Be<sub>2</sub>ZnO<sub>3</sub> in Cmc2<sub>1</sub> by r2SCANh -> theoretical direct gap E<sub>g</sub>^dir 5.57 eV, density 4.47 g/cm³
AlRbF<sub>4</sub> in P4/mbm by r2SCAN+rVV10 -> theoretical direct gap E<sub>g</sub>^dir 8.35 eV
Ba<sub>4</sub>LiSbSe<sub>3</sub> in P6<sub>3</sub>/mmc by hybrid DFT (HSE06) -> theoretical direct gap E<sub>g</sub>^dir 2.12 eV
UO3 in P212121 by hybrid DFT (HSE06) -> theoretical direct gap E<sub>g</sub>^dir 3.78 eV; vs lab value: UO3 (P21): band gap 2.17 eV (experimental value quoted from Idriss)